Formula	Space group	System	Theory	Remark	Result	observed
FeCoMn2	F-43m	(110) surface, 4.0 Å film	r²SCAN+rVV10	-	surface energy 2.0 J/m²	-
trigonal AlMo₃C₂N₂	P3̄m1	N-site O, 25% O doping	r²SCAN	-	density of states within about 0.4 eV of the Fermi level 0.247 states/eV per atom	-
orthorhombic MgZnO₂	Pmc2₁	(010) slab, slab thickness = 16.8 Å	r²SCAN+rVV10	-	electron affinity 3.1 eV	-
rhombohedral In₂NP	R3m	-	PBE+D3	doubtful	density of states within about 0.4 eV of the Fermi level 0.099 states/eV per atom	-
molybdenum disulfide	-	neutral Mo vacancy in a sheet, 36-site supercell	HSE06	-	ionization potential 6.2 eV	-
Ni3Al4	C2/m	(001) surface, 6.2 Å film	PBEsol	-	mean distance to the nearest neighbour 2.395 Å; distance between the film's outermost nuclei 4.918 Å; shortest distance between two atoms 2.329 Å	-
AuAl	Pnma	(001) surface, 12.5 Å film	WC	-	work function 4.2 eV	-
gallium antimonide	-	-	PBE	-	volume 30 Å³ per atom	-
carbon	-	2D sheet	PBE	-	lattice constant a 2.466 Å; height between the outermost atoms 0.000 Å	-
δ′-LiAl₃	Pm3̄m	(111) slab, slab thickness = 6.9 Å	LDA (VWN)	doubtful	density of states within about 0.2 eV of the Fermi level 0.550 states/eV per atom	-
cubic Li₂ZnGe	F4̄3m	(110) slab, slab thickness = 6.5 Å	PBE+D3(BJ)	-	work function 3.9 eV	-
aluminum	-	In on a lattice site, 3.7% In doping	PBE	-	lattice constant a 4.073 Å; mean distance from the doped site to its 12 nearest neighbours 2.935 Å; change in volume per atom 2.435 %	-
Ca2Ti2MnO8	C2/m	-	SevenNet-l3i5+D3(BJ) (machine-learned potential)	-	volume 12 Å³ per atom	-
In2AlGa3N6	Cm	-	PET-OMat-S+D3(BJ) (machine-learned potential)	-	shear modulus (Hill average) 84.99 GPa; Young's modulus (Hill average) 216.4 GPa; highest zone-centre vibration of the computed cell 682.8 cm⁻¹; energy of mixing from InGa2N3 and InAl2N3 in the Cm structure 0.065 meV/atom; Poisson's ratio (Hill average) 0.273; Vickers hardness (empirical estimate) 12.83 GPa	-
tetragonal TaWMo	I4mm	(100) slab, slab thickness = 9.5 Å	PBE	-	work function 3.5 eV	-
trigonal InGaP₂	P3m1	(112̄0) slab, slab thickness = 8.1 Å	r²SCAN	-	electron affinity 3.7 eV	-
InGaSe2	-	sheet	PBEsol	doubtful	electron affinity 4.1 eV	-
rock-salt strontium telluride	-	(110) slab, slab thickness = 7.0 Å	PBEsol	-	electron affinity 2.8 eV	SrTe (Fm-3m): electron affinity = 2.4 eV (temperature dependence of conductivity and thermionic emission)
Hf2Zr3O10	I4/mmm	N substituting for O (site 3 of 3), 10% N	PBE	doubtful: the moment doesn't fit the electron count, so bands are partly filled on this k-mesh	net spin moment of the cell 0.714 μB; largest spin moment on one atom 0.307 μB	-
Ba2TiSnO6	Fm-3m	-	PBEsol	-	volume 13 Å³ per atom	-
BaSnPCl	R3m	-	HSE06	-	calculated smallest direct gap 1.599 eV	-
rhombohedral InGaPSb	R3m	(112̄0) slab, slab thickness = 8.6 Å	PBE+D3	-	electron affinity 4.0 eV	-
tetragonal NiCuAl₂	P4/mmm	(110) slab, slab thickness = 4.1 Å	PBE	-	work function 4.7 eV	-
rutile germanium dioxide	-	neutral Ge vacancy, 24-site supercell	PBE	-	calculated widest gap near the Fermi level 1.368 eV; calculated gap between filled and empty levels 0.000 eV	undoped GeO2 (rutile, P42/mnm): band gap = 4.68 eV (10 K, optical absorption)